Computed values

* ordered HfBr0.5Cl2.5 (Amm2, No. 38): r2SCAN+rVV10 net magnetic moment μ 0.00 Bohr magnetons per atom
* PbIBr (Pnma, No. 62): DFT (PBE) calculated minimum direct energy gap 2.70 eV
* CaIn2As2 (P63/mmc, No. 194): r2SCAN meta-GGA crystal density 5.19 g/cm^3, E_compound − E_competing phases -55 meV per atom, cohesive energy (E_coh) 3.31 eV/atom
* MgPdCuAu (I-4m2, No. 119): r2SCAN meta-GGA crystal density 10.84 g/cm^3, cohesive energy (E_coh) 3.68 eV/atom, N(E_F) 0.269 per eV per atom
* perovskite LuGaO3 (Pnma, No. 62): HSE06 hybrid DFT calculated E_gap 5.74 eV
* YInTe2 (R-3m, No. 166): HSE06 hybrid DFT net magnetic moment μ 0.00 Bohr magnetons per atom
* Na3LiBa (I4mm): r2SCAN meta-GGA net magnetic moment μ 0.00 Bohr magnetons per atom
* rocksalt BaO (Fm-3m, No. 225): HSEsol E_form -2.64 eV/atom [experiment: formation enthalpy = -553.5 kJ/mol]
* Np2Ir3Pb (P63/mmc, No. 194): r2SCAN meta-GGA crystal density 17.53 g/cm^3, cohesive energy (E_coh) 5.97 eV/atom, N(E_F) 0.604 per eV per atom
* Ba3Hf3O6(BO3)2 (P-62m, No. 189): DFT (PBE) E_form -3.13 eV/atom
* SrHfO3 (Pnma, No. 62): r2SCAN meta-GGA static relative permittivity 29.6 [experiment: static permittivity = 31 (ceramic, at 1 MHz)]
* MnFeNiAs (Cmcm): r2SCAN meta-GGA (remark: the magnetic order is undecided) net magnetic moment μ 0.85 Bohr magnetons per atom
* FeTa2O6 (P42/mnm): r2SCAN+U E_form -2.87 eV/atom
* LiBe(CO3)F (R3, No. 146): r2SCAN meta-GGA E_form -2.36 eV/atom
* ordered Cd0.125Zn0.875 (P-6m2, No. 187): r2SCAN meta-GGA E_form 0.05 eV/atom
* ordered Cs0.5Rb0.5MgBi (P4mm, No. 99): r2SCAN+rVV10 incompressibility 20 GPa
* CCTO (CaCu3Ti4O12): r2SCAN+U maximum atomic magnetic moment μ_max 0.65 μ_B, saturation magnetisation μ_0M_s 0.00 T, energy change from FM to the most stable non-FM ordering -5 meV per magnetic atom [experiment: ordered moment = 0.796 μB (for Cu, at 2 K, by neutron diffraction, on a single crystal)]
* BaMgP2S6 (P21, No. 4): DFT (PBE) E_form -0.93 eV/atom
* Cd2AuScTe4 (P-3m1, No. 164): r2SCAN meta-GGA crystal density 5.85 g/cm^3, cohesive energy (E_coh) 3.02 eV/atom
* Hf3N4 (P2/m, No. 10): DFT (PBE) E_form -1.49 eV/atom
* LiYSiO4 (Pnma, No. 62): HSE06 hybrid DFT E_form -3.13 eV/atom
* Sn2C3Cl4 (P-3m1, No. 164): r2SCAN+rVV10 atomic volume 23.0 Å³/atom
* K2MnIrO6 (R3): r2SCAN meta-GGA crystal density 5.01 g/cm^3, cohesive energy (E_coh) 4.41 eV/atom
* Cs5Co3O8 (I-4, No. 82): r2SCAN+U (remark: the magnetic order is undecided) maximum atomic magnetic moment μ_max 2.88 μ_B, saturation magnetisation μ_0M_s 0.21 T, energy change from FM to the most stable non-FM ordering -241 meV per magnetic atom